Computed values

CsFeI4 (I-4) by r²SCAN => cell volume per atom 45.6 Å^3/atom [experiment: CsFeI4 (P21/c): volume = 43.56 Å³/atom (diffraction)]
Y5C3H4 (R-3m) by r²SCAN => cell volume per atom 14.4 Å^3/atom
Na2CdSnS4 (P2/m) by r2SCAN+rVV10 => magnetic moment 0.00 μB per atom
Sb4Te2Se (R-3m) by r2SCAN+rVV10 => computed energy band gap 0.00 eV
NaSbO2 (P2_1/m) by HSE06+D3 => cell volume per atom 14.5 Å^3/atom
Mg3SnBr6Cl2 (P-3m1) by r2SCAN+rVV10 => E_form -1.56 eV per atom
Ga3Si2HSe3 (P-3m1) by r2SCAN+rVV10 => calculated density 4.18 g/cc, cohesive energy 3.68 eV per atom
NaLi2H3 (Immm) by r2SCANh => cell volume per atom 10.2 Å^3/atom